First-principles data

compound	space group	system	functional	remark	result	lab value
Mo$_3$Nb$_7$	C2/m	-	HSE06	-	volume 17.0 Å³/atom	-
double perovskite Sr$_2$AlTaO$_6$	-	+2% [110] uniaxial strain	TPSSh	-	calculated smallest direct gap 4.487 eV; median energy of the optical transitions 10.26 eV	-
ordered Rb$_2$Zn$_{0.5}$Cd$_{0.5}$Ge$_{0.5}$Sn$_{0.5}$	Cm	cell parameters taken from Rb$_4$ZnCdPbSn	HSE06	-	mean distance to the nearest neighbour 3.205 Å; mean distance from the Ge site to its 2 nearest neighbours 2.539 Å	-
WSSe	P3m1	+1.5% biaxial strain in (0001), no Poisson relaxation	GFN1-xTB (tight binding)	doubtful: it relaxed to a cell whose proportions differ from the given one's by over 8%	calculated band gap 0.66 eV	WSSe (R3m): optical gap = 1.77 eV (film, 1 layer, 295 K, micro-photoluminescence peak)
NbCo$_2$Al	Fm$\bar{3}$m	cell parameters taken from NbIr$_2$Al	HSE06	-	calculated band gap 0.00 eV	-
Hf$_3$In$_2$	R$\bar{3}$m	at 1 GPa	SevenNet-0 (machine-learned potential)	-	volume 21.9 Å³/atom	-
CuCd$_2$GaS$_4$	I$\bar{4}$2m	-1.5% [001] uniaxial strain	LDA	-	calculated band gap 0.51 eV	-
AgBC$_4$N$_4$	P$\bar{4}$3m	-	PBEsol	-	lattice constant a 5.685 Å; density 2.013 g/cm³; mean distance to the nearest neighbour 1.306 Å	a = 5.732 Å (cubic), density = 1.964 g/cm³ (cubic, X-ray density)